Simulation summary

| Crystal | Space group | Case | Theory | Remark | Result | measured |
|---|---|---|---|---|---|---|
| ZrAg5Sn2 | Pmm2 | - | vdW-DF-C09 | - | volume 19.0 Å3/atom | - |
| copper scandium gallium oxide Cu2ScGaO4 | P-3m1 | - | vdW-DF-C09 | - | formation energy from the elements -2.01 eV atom⁻¹ | - |
| YScTi2O6 | P-3m1 | - | MACE-MPA-0 (machine-learned potential) | - | minimum optical phonon frequency ω_min at the Γ point (imaginary modes negative) 81.52 cm^-1 | - |
| intermetallic RuFeGa2 | P4/mmm | at 6 GPa | PBE | doubtful | net magnetization 0.26 Bohr magnetons per atom | - |
| lead indium oxide PbIn2O4 | Cc | - | MACE-MPA-0 (machine-learned potential) | - | bulk elastic modulus 33 GPa | - |
| gold copper oxide AuCu3O2 | R-3m | - | PBEsol | - | hole conductivity effective mass (directional harmonic mean) 0.945 m_0; isotropic shear modulus μ (Hill approximation) 5.21 GPa; Young's modulus (Voigt–Reuss–Hill average) 15.41 GPa; c11 136.6 GPa; c12 115.4 GPa; c13 128.7 GPa | - |
| magnesium zinc oxide Mg5ZnO6 | Cmmm | ε_biax = +0.5% in the (001) plane | PET-OMat-S (machine-learned potential) | - | strain energy 0.416 meV atom⁻¹; mean in-plane stress (negative in compression) 1.361 GPa | - |
| scandium indium nitride Sc3InN4 | P-43m | ε_biax = -0.5% in the (111) plane | mBJ | - | conduction-band effective mass 0.38 m_0 | - |
| barium bismuth niobium oxide Ba2BiNbO6 | Pmm2 | - | PBE | - | computed band gap 1.26 eV | Ba2BiNbO6 (double perovskite, R-3): band gap 2.8 eV (film, 300 K, UV-vis-NIR absorption) |
| magnesium vanadium oxide Mg4V2O9 | P-3c1 | - | PBE | doubtful | conduction-band effective mass 3.21 m_0 | - |
| KBiHf2O6 | Amm2 | - | PBE | doubtful | conduction-band effective mass 1.15 m_0 | - |
| CdBeSSe | P3m1 | - | MACE-MPA-0 (machine-learned potential) | without LO-TO splitting | maximum zone-center phonon frequency (no LO-TO splitting) 517 cm^-1 | - |
| SSe3W2 | Pmn21 | ε_biax = -0.75% in the (001) plane | MACE-MPA-0+D3(BJ) (machine-learned potential) | - | volume 19.9 Å3/atom | - |
| C40 CrSi2 | P6222 | +2% uniaxial strain along [0001] | SevenNet-0 (machine-learned potential) | - | minimum optical phonon frequency ω_min at the Γ point (imaginary modes negative) 117.6 cm^-1 | - |
| titanium lead sulfide Ti3Pb2S2 | R-3m | - | LDA | - | bulk elastic modulus 77 GPa | - |
| tantalum niobium nitride Ta4Nb2N3 | Cm | ε_biax = -1% in the (001) plane | r²SCAN | - | longest Ta bond length in the first coordination shell 2.154 Å; relative change in the (001) interplanar spacing 0.952 % | - |
| ZnP2O6 | Cc | -0.5% uniaxial strain along [010] | PBEsol | - | computed Eg (direct) 4.842 eV | - |
| COPbV | P3m1 | - | PBE | - | volume 16.5 Å3/atom | - |
| sodium iron fluoride NaFeF3 | Cmcm | AFM, alternating (110) planes | r²SCAN | - | net magnetization 0.00 Bohr magnetons per atom | - |
| intermetallic IrCu | R-3m | - | r²SCAN | - | formation energy from the elements 0.09 eV atom⁻¹ | - |
| AgCo2 | P-3m1 | - | r²SCAN | - | density of states within about 0.2 eV of the Fermi energy 0.576 states/eV per atom; ⟨vF⟩ 4.690 10⁵ m/s; spin polarization near EF -56.42 %; maximum site-projected spin moment 1.918 μB | - |
| C2SiTi | P63mc | ε_biax = +0.8% in the (11-20) plane | PBE | - | computed Eg (direct) 1.220 eV | - |
| 2H-SZn | - | - | LDA | - | bulk elastic modulus 87 GPa | bulk modulus 76.4 GPa (single crystal) |
| Ge3N8Si3 | R3 | -3.6% uniaxial deformation along [0001] | revTPSS | doubtful | hole conductivity effective mass (directional harmonic mean) 1.259 m_0 | - |
| In2PSb | R3m | at 1 GPa | PBE | - | volume 30.9 Å3/atom | - |
| copper iron vanadium oxide CuFeV2O7 | C2 | ε_biax = +2.4% in the (010) plane | SevenNet-l3i5 (machine-learned potential) | - | volume 12.6 Å3/atom | - |
| intermetallic GdInPb | P63/mmc | - | PBE | - | volume 28.7 Å3/atom | - |
| CsRbClI | P4mm | -2.4% biaxial strain in the (001) plane | PBE0@PBE | - | computed Eg (direct) 5.910 eV | - |
| copper niobium oxide CuNbO3 | R-3c | -2% uniaxial deformation along [11-20] | PBE | - | strain energy 1.664 meV atom⁻¹; uniaxial stress (tension positive) -2.228 GPa | - |
| B1 SrTe | - | -1% uniaxial deformation along [111] | PBEsol | - | volume 35.9 Å3/atom | - |
| BaIn4Sn3 | P4/mmm | - | PBE | - | volume 32.5 Å3/atom | - |
| Bi2Na3PS6 | P-3m1 | - | PBEsol | - | computed Eg (direct) 0.593 eV | - |